Compound; Space group; System; Method; Remark; Result; measured
Ga4As3P; Cm; -; PBE+D3+SOC; -; calculated Eg^dir 0.714 eV; Ga4As3P (alloy, F-43m): band gap 1.72 eV (film, photoluminescence)
TiTa2V5C4; P3m1; -1.5% biaxial strain in the (0001) plane; DFT (PBEsol); -; perpendicular strain ε⊥ along the (0001) normal 0.786 %; -
MnTe; P63/mmc; -; rSCAN; -; largest on-site spin moment 4.014 Bohr magnetons; ordered moment 4.62 μB (single crystal, for Mn, 2 K, single-crystal neutron diffraction)
SnMoSe4; P-3m1; -; r2SCAN+rVV10; doubtful; near-Fermi-level density of states (DOS, window half-width ≈ 0.2 eV) 0.261 states/eV per atom; -
GeSi2O6; C222; -; PET-OMat-S+D3(BJ) (machine-learned potential); -; mean atomic volume 14.7 A^3/atom; -
TaMoCo3Ni3; Pm; (001) plane strained biaxially by -2.25%; DFT (PBE); -; mean atomic volume 11.6 A^3/atom; -
InVCSn; P3m1; -; DFT (PBE); -; mean atomic volume 20.2 A^3/atom; -
VWS4; P-6m2; -; LDA (VWN); -; "near-Fermi-level density of states (DOS, window half-width ≈ 0.2 eV) 0.504 states/eV per atom; largest on-site spin moment 0.000 Bohr magnetons"; -
FeCoNi2; Pmma; +1.6% biaxial strain in the (001) plane, other dimensions held; DFT (PBE); -; "near-Fermi-level density of states (DOS, window half-width ≈ 0.2 eV) 0.721 states/eV per atom; degree of spin polarisation around EF -55.08 %; largest on-site spin moment 2.768 Bohr magnetons"; -
anatase TiO2; I41/amd; +1% biaxial strain in the (001) plane; DFT (PBEsol); -; mean atomic volume 11.4 A^3/atom; unstrained TiO2 (I41/amd): volume 11.36 Å³/atom (diffraction)
ScGa2AlN4; P-42m; (001) plane strained biaxially by -1%; DFT (PBEsol); -; mean atomic volume 11.7 A^3/atom; -
Ti2CS2; I4/mmm; keeping the Hf2CS2 lattice; r2SCAN+D3(BJ); -; "average nearest-neighbor distance ⟨dNN⟩ 2.345 Å; mean distance d_avg of the 2 nearest atoms from the Ti site 2.162 Å"; -
Fe; I4/mmm; -; DFT (PBE); -; "near-Fermi-level density of states (DOS, window half-width ≈ 0.4 eV) 1.281 states/eV per atom; largest on-site spin moment 1.588 Bohr magnetons"; Fe (γ, Fm-3m): ordered moment 0.7 μB (for Fe, neutron diffraction)
HfTi2N3; I4/mmm; (100) plane strained biaxially by +2.4%; DFT (PBEsol); -; "lattice parameter c 13.29 Å; mass density 8.369 g/cm^3; average nearest-neighbor distance ⟨dNN⟩ 2.118 Å; minimum first-shell distance around Ti 2.090 Å; longest Ti–X distance (X = first-shell neighbor) 2.335 Å; perpendicular strain ε⊥ along the (100) normal -1.442 %"; -
GeSi7; Pmm2; -; r2SCAN meta-GGA; -; calculated E_gap 0.72 eV; -
RbCuTiN2; P-4m2; -; DFT (PBE); -; harmonic mean of the directional hole effective masses 1.420 m0; -
InGaO3; R-3; (0001) plane strained biaxially by -2.4%; DFT (PBEsol); -; "harmonic mean of the directional hole effective masses 1.357 m0; ΔE vs. the undeformed cell 16.16 meV/atom; mean in-plane stress σ∥ (positive = tensile) -9.565 GPa"; -
Rb3K3Ag2O2; P-4m2; -; DFT (PBE); -; mean atomic volume 34.0 A^3/atom; -
Ca2ZrTiO6; P4/mmm; -; MACE-MPA-0 (machine-learned potential); -; mean atomic volume 13.1 A^3/atom; -
Ba2CrSi2O8; Pba2; -; r2SCAN meta-GGA; -; calculated lowest unoccupied minus highest occupied band energy on the Brillouin-zone sampling grid (can exceed the band gap, 0 if smaller than 0.1 eV) 0.82 eV; -
GeSn3Zn2O6; P4mm; -; rev-vdW-DF2; -; formation energy -1.28 eV/atom; -
TiSi; Cmmm; (001) plane strained biaxially by +4.5%; r2SCAN meta-GGA; -; "near-Fermi-level density of states (DOS, window half-width ≈ 0.2 eV) 0.592 states/eV per atom; ΔE vs. the undeformed cell 34.11 meV/atom; mean in-plane stress σ∥ (positive = tensile) 7.769 GPa"; -
AlGa3P3N; R3m; -; DFT (PBEsol); -; lowest optical phonon frequency at Γ (imaginary shown as negative) 106.6 cm⁻¹; -
MnTc2VO8; Cmcm; -; PBE+U; -; "a-axis lattice constant 5.829 Å; unit cell dimension b 13.69 Å; lattice parameter c 6.570 Å"; -
GeSi2; P3m1; under biaxial strain of -2.4% in the (11-20) plane, other dimensions fixed; HSE06 hybrid DFT; -; calculated Eg^dir 1.899 eV; -
2H-Ag; -; -; GFN1-xTB (tight binding); -; lowest optical phonon frequency at Γ (imaginary shown as negative) 65.82 cm⁻¹; -
ZrMoO4F2; Pmmm; -; PET-OMAD-S (machine-learned potential); -; mean atomic volume 15.7 A^3/atom; -
sphalerite-type CdTe; -; -; PET-MAD-S 1.6+D3(BJ) (machine-learned potential); without LO-TO splitting; highest optical phonon frequency at Γ 138 cm⁻¹; highest zone-centre phonon 141 cm⁻¹ (Raman scattering)
MoSSe; -; nanosheet, uniaxially strained in-plane by -0.75%, normal to a shortest lattice vector; DFT (PBEsol); -; "average nearest-neighbor distance ⟨dNN⟩ 2.429 Å; vertical distance between the top and bottom atoms 3.231 Å; minimum first-shell distance around Mo 2.391 Å; longest Mo–X distance (X = first-shell neighbor) 2.511 Å; in-plane strain perpendicular to the loading direction 0.169 %"; -
cubic BaZrO3; -; ε_[111] = +2.4%, uniaxial; GLLB-SC; -; calculated Eg^dir 6.198 eV; unstrained BaZrO3 (cubic perovskite, Pm-3m): smallest direct gap 5.3 eV (Gamma-Gamma)
PtCdAl2; P-3m1; -; PET-OMAD-S (machine-learned potential); -; "Voigt–Reuss–Hill shear modulus 21.78 GPa; VRH Young's modulus 58.08 GPa; elastic constant C11 97.76 GPa; elastic constant C12 3.64 GPa; elastic constant C13 44.53 GPa; elastic constant C33 209.1 GPa"; -
half-Heusler DyNiSb; -; -; RPBE; -; magnetization M 1.70 μ_B/atom; -